Simulation summary

According to DFT-r2SCAN, PtAsS (space group P2_13, #198) has a crystal density of 9.35 g/cm³, an energy above the lowest-energy combination of other phases of 72 meV per atom, a cohesive energy Ec of 4.28 eV per atom and a total density of states (TDOS) at EF of 0.54 per eV per atom. According to DFT-HSE06, the magnesium gallium telluride MgGa2Te4 (space group I-4, #82) has a theoretical direct band gap of 2.44 eV and a theoretical fundamental gap including spin–orbit effects of 1.88 eV. According to DFT-r2SCAN, a (001)-oriented surface of ordered Sn0.25Ge0.5Si0.25 (space group I-42d, #122) has a specific surface energy of 1.07 J/m^2. At the DFT-r2SCAN level, a neutral Zn vacancy in Cu2Au2Zn7 (space group C2/m) shows a net magnetic moment of the vacancy supercell relative to the pristine supercell of 0.00 Bohr magnetons. At the DFT-r2SCAN level, the ruthenium tantalum oxide RuTaO4 (space group C2/m, #12) (remark: the magnetic order is undecided) shows a net magnetization of 0.00 μB per atom. At the HSE06, on the structure from r²SCAN, of the electrons alone, at long wavelengths level, the gadolinium bismuth oxide GdBiO3 (space group R-3, #148) shows a refraction index of 2.171 and a birefringence δ of 0.072. At the DFT-r2SCAN level, SrLa2Cu6 (space group P6/mmm) shows a γ (most stable face and termination) of 0.21 J/m^2 and a WF of the most easily formed facet in its most stable termination of 2.79 eV. At the DFT-r2SCAN level, the strontium iridium aluminum silicide SrIrAl4Si2 (space group P4/mmm, #123) shows a volume per atom of 18.5 Å3/atom. According to DFT-r2SCAN, Na2HPO3·5H2O (space group Pmn2_1, #31) has a volume per atom of 9.4 Å3/atom. Measurements on Na2HPO3·5H2O (Pmn21) find a volume of 9.72 Å³/atom (diffraction). According to DFT-r2SCAN, PaFeAl intermetallic (space group P-62m, #189) has a bulk modulus K of 111 GPa. At the r²SCAN+D4 level, the (001) surface of ZrTiTe4 (space group P2/m) shows a specific surface energy of 0.14 J/m^2. According to DFT-HSE06, the calcium cadmium selenide Ca2Cd3Se5 (space group I-4m2, #119) has a theoretical direct band gap of 2.31 eV. At the r²SCAN+rVV10 level, a neutral vacant S site in strontium lead sulfide SrPb3S4 (space group R-3m, #166) (S-rich chemical potentials) shows an E_f of 2.62 eV. At the DFT-r2SCAN level, the terbium iron carbide Tb2FeC4 (space group Ibam, #72) shows a modulus of elasticity in shear of 69 GPa and a tensile modulus of 179 GPa. According to DFT-r2SCAN, a (100)-oriented surface of yttrium palladium germanide YPd2Ge (space group Pnma, #62) has a specific surface energy of 1.44 J/m^2. At the DFT-r2SCAN level, PrAuGe (space group P63mc) shows a volume per atom of 23.2 Å3/atom. According to DFT-r2SCAN, a (0001)-oriented surface of Ti2ZnN MAX phase has a specific surface energy of 1.97 J/m^2. At the r²SCAN+rVV10 level, AgGaTe2 (space group I-42d) shows a crystal density of 5.96 g/cm³ and a cohesive energy Ec of 3.10 eV per atom. As measured, it has a density of 6.05 g/cm³ (chalcopyrite, X-ray) and a cohesive energy of 2.81 eV per atom (heat of atomization). According to DFT-r2SCAN, the strontium scandium sulfide SrSc2S4 (space group Pnma, #62) has an enthalpy of formation of -2.31 eV per atom. According to DFT-r2SCAN, B2 ScPd (NM calculation) has a theoretical band gap of 0.00 eV. When ScPd (CsCl type, Pm-3m) is measured, the band gap is 0 eV (a metal, no gap). At the r²SCAN with independent particles and HSE06's gap, where absorption reaches 1 per μm level, La3Al5O12 garnet (gap: HSE06, wavelength: 589, thickness: 500) (remark: 0.71 eV above the gap) shows a threshold energy hν for an absorption coefficient of 1 per micron of 5.95 eV. According to r²SCAN+rVV10, Y(SeO3)F (space group P2_1/c, #14) has a theoretical band gap of 4.78 eV. According to r²SCAN+rVV10, La2NBr2 (space group R-3m) has an exfoliation energy of 15.0 meV Å⁻². According to DFT-r2SCAN, a (101)-oriented surface of magnesium boride MgB4 (space group Pnma, #62) has a specific surface energy of 2.10 J/m^2. According to DFT-r2SCAN, the (112) surface of GdFe2SiC (space group Cmcm) has a specific surface energy of 1.71 J/m^2. At the DFT-r2SCAN level, Mn7Fe intermetallic (space group Fm-3m, #225) shows a crystal density of 6.79 g/cm³, an energy above the lowest-energy combination of other phases of 59 meV per atom, a cohesive energy Ec of 3.35 eV per atom and a total density of states (TDOS) at EF of 0.68 per eV per atom. At the DFT-r2SCAN level, a (121)-oriented surface of erbium copper germanide Er3Cu4Ge4 (space group Immm, #71) shows a specific surface energy of 1.32 J/m^2. At the r²SCAN+rVV10, averaged at 300 K level, ZnAl4As4Se (space group R3m) shows a mean hole effective mass mh* of 0.86 m0. At the DFT-r2SCAN level, orthorhombic perovskite TbScO3 shows a bulk modulus K of 181 GPa. At the r²SCAN+rVV10 level, SrIr4Bi12 (space group Im-3) shows a crystal density of 11.98 g/cm³, an energy above the lowest-energy combination of other phases of 7 meV per atom, a cohesive energy Ec of 3.87 eV per atom and a total density of states (TDOS) at EF of 0.31 per eV per atom. According to DFT-r2SCAN, a (100)-oriented surface of zirconium tantalum ruthenium boride Zr2TaRu5B2 (space group P4/mbm, #127) has a r²SCAN adsorption energy of CO of -2.71 eV. At the DFT-r2SCAN level, Nb6Mo5Ru intermetallic (space group Immm, #71) (remark: 59% if the elements aren't told apart) shows an area fraction of the dominant facet family in the Wulff shape of 36 %.